compound & space group & system & expt. & functional & remark & result \\
\hline
cubic perovskite BTO & - & - & a = 4.012 Å (cubic perovskite, above 200 C), density = 6.02 g/cm³ (cubic) & PBE & - & a 4.027 angstrom; crystal density 5.929 g/cm3; mean NN distance 2.180 angstrom; d$_{min}$(O–first shell) 2.014 angstrom; longest O bond length in the first coordination shell 2.014 angstrom \\
ZnSrF$_4$ & Cmc2$_1$, #36 & using the BaZnF$_4$ cell parameters & - & r2SCAN+rVV10 & - & calculated electronic band gap 5.06 eV \\
SnSi$_4$Ge$_5$ & Cm, #8 & - & - & PET-OMAD-S (machine-learned potential) & - & Debye temperature Θ$_D$ from the average sound velocity 346.6 K \\
MnK$_2$PI & Ima2, #46 & - & - & MACE-MPA-0 (machine-learned potential) & not the ground state; without LO-TO splitting & highest-frequency Γ mode without LO–TO splitting 326 1/cm \\
tetragonal cesium superoxide & - & under 6 GPa & - & PBEsol & - & D(E) averaged from about 0.2 eV below to about 0.2 eV above E$_F$ 1.943 states/eV per atom; ⟨v$_F$⟩ 1.215 10⁵ m/s \\
hcp Au & P63/mmc & - & - & SevenNet-l3i5 (machine-learned potential) & - & minimum optical phonon frequency ω$_{min}$ at the Γ point (imaginary modes negative) 28.81 1/cm \\
Ce2O2Te & I4/mmm & - & - & WC & - & D(E) averaged from about 0.2 eV below to about 0.2 eV above E$_F$ 2.361 states/eV per atom; spin polarization around the Fermi energy 99.81 %; largest on-site spin moment 0.905 μB \\
ZrCoP$_2$ & P4/nmm, #129 & - & - & PBE & - & D(E) averaged from about 0.2 eV below to about 0.2 eV above E$_F$ 0.641 states/eV per atom; Voigt–Reuss–Hill shear modulus 85.30 GPa; modulus of elasticity (Hill average) 217.3 GPa; elastic constant C$_{11}$ 276.2 GPa; elastic constant C$_{12}$ 100.3 GPa; elastic constant C$_{13}$ 105.2 GPa \\
Co$_6$MoNb & P$\bar{6}$m2, #187 & - & - & PBE & doubtful: the average over energy may be far from the value at the Fermi level itself, and can even change the other way & D(E) averaged from about 0.2 eV below to about 0.2 eV above E$_F$ 0.816 states/eV per atom \\
Ta$_2$CuLiO$_6$ & R3, #146 & - & - & PBE & - & ΔH$_f$ -2.43 eV atom⁻¹ \\
ScBiAl2O6 & P4/mmm & - & - & MACE-MPA-0 (machine-learned potential) & - & ΔH$_f$ -2.57 eV atom⁻¹ \\
AgPtNb$_3$W$_3$ & Pmmm, #47 & - & - & PET-MAD-S 1.6 (machine-learned potential) & without LO-TO splitting & highest-frequency Γ mode without LO–TO splitting 231 1/cm \\
GeSiO$_4$ & I$\bar{4}$, #82 & - & - & MACE-MPA-0+D3(BJ) (machine-learned potential) & - & elastic constant C$_{44}$ 21.75 GPa; Voigt-Reuss-Hill Poisson ratio ν$_{VRH}$ 0.159; v$_L$ (polycrystal) 4.402 km/s; S-wave velocity of the polycrystalline material 2.802 km/s; Debye temperature Θ$_D$ from the average sound velocity 368.5 K \\
W$_4$S$_3$Se$_4$Te & Cm, #8 & +1.6% uniaxial strain parallel to [010] & - & PBE0@PBE & - & calculated electronic band gap 1.91 eV \\
magnesium bismuthide & Pn$\bar{3}$m, #224 & - & Mg3Bi2 (P-3m1): formation enthalpy = -36.5 kcal/mol & PBE & - & ΔH$_f$ -0.11 eV atom⁻¹ \\
Ir2NiCuAl4 & Cmmm & +2.4% uniaxial strain along [010] & - & PBEsol & - & mean atomic volume 13.0 Å3/atom \\
PtMg$_2$ & P6$_2$22, #180 & under biaxial strain of -1% in the (10$\bar{1}$0) plane & - & r2SCAN & - & unit-cell edge length c 13.03 angstrom; crystal density 7.311 g/cm3; mean NN distance 2.703 angstrom; d$_{min}$(Mg–first shell) 2.664 angstrom; longest Mg bond length in the first coordination shell 3.554 angstrom; strain perpendicular to the (10$\bar{1}$0) plane 0.735 % \\
GaAlCu$_2$O$_4$ & P$\bar{3}$m1, #164 & under biaxial strain of -1% in the (0001) plane & - & TPSS & doubtful & hole effective mass (harmonic mean over directions) 3.416 m_0 \\
Ga$_3$InTeSe$_3$ & P3m1, #156 & - & - & PBE+D3 & - & calculated E$_g$ (direct) 0.224 eV \\
LaYO3 & P3m1 & -1.2% biaxial strain in the (11-20) plane & - & B3LYP & - & calculated electronic band gap 5.92 eV \\
ZrHf$_2$S$_6$ & R$\bar{3}$, #148 & under biaxial strain of +2% in the (0001) plane & - & SevenNet-0+D3(BJ) (machine-learned potential) & without LO-TO splitting & highest-frequency Γ mode without LO–TO splitting 332 1/cm \\
MoSnSe$_4$ & P2/m, #10 & - & - & vdW-DF & - & ΔH$_f$ -0.32 eV atom⁻¹ \\
Ru$_4$SiPd & P$\bar{6}$m2, #187 & - & - & SevenNet-l3i5 (machine-learned potential) & - & minimum optical phonon frequency ω$_{min}$ at the Γ point (imaginary modes negative) -112.8 1/cm \\
potassium tetrachloropalladate & P4/mmm, #123 & under biaxial strain of +1.2% in the (100) plane & unstrained K2PdCl4 (P4/mmm): optical gap = 1.83 eV (single crystal, 8 K, optical absorption) & HSE06 & - & calculated E$_g$ (direct) 2.878 eV \\